PBE+D3(BJ) gives AlSb (F-43m) an average volume per atom of 29.2 A^3/atom. Experiment gives it a volume of 28.86 Å³/atom (diffraction).
PBEsol predicts that MgGePb2N4 (Fmm2) has an average volume per atom of 15.5 A^3/atom.
rigid-ion Morse (force field) gives LiNbO3-type SnMgO3 (at 5 GPa) an average volume per atom of 10.9 A^3/atom.
PBE predicts that a sheet of Ge2S3Se has a theoretical lowest direct band-gap energy E_dir of 0.343 eV.
PBE+U predicts that Cs2Li4Fe2O5 (P21/c) has a net magnetization of 0.00 Bohr magnetons per atom.
PBEsol gives a nanosheet of CrSSe a density of states within about 0.2 eV of the Fermi energy of 0.785 states/eV per atom, a degree of spin polarisation around E_F of 88.13 % and a largest single-site spin moment (m_max) of 2.177 μB.
HSE06@PBE gives NbTaAg2O6 (R3) (+3.6% biaxial strain in the (0001) plane) a theoretical lowest direct band-gap energy E_dir of 3.635 eV.
WC predicts that LuLi2 (Fd-3m) (remark: without LO-TO splitting) has an ω_max(Γ) of 452 cm-1.
r2SCAN+D3(BJ) predicts that ReMo2TaS8 (Pmm2) (-1.5% biaxial strain in the (010) plane) has a cell parameter a of 3.188 Å, a lattice parameter b of 11.99 Å, a unit-cell parameter c of 5.475 Å, a mass density of 6.471 g/cm3, a mean nearest-neighbor separation of 2.392 Å and a shortest bond length from S to its first coordination sphere of 2.372 Å.
PET-MAD-S 1.6 (machine-learned potential) predicts that HfZrH4 (Imma) (remark: doubtful: it relaxed to a cell whose proportions differ from the given one's by over 8%) has a bulk elastic modulus of 105 GPa.
PBE predicts that BaSrTi2Se6 (P4/mmm) (at 4 GPa) has a (V − V_0)/V_0 of -5.649 %.
PBE+D3(BJ) predicts that VWS2Te2 (P3m1) has a mass density of 7.510 g/cm3, a mean nearest-neighbor separation of 2.488 Å, a cell parameter a of 3.329 Å, a unit-cell parameter c of 12.77 Å and a mean W-site bond distance (CN = 6) of 2.572 Å.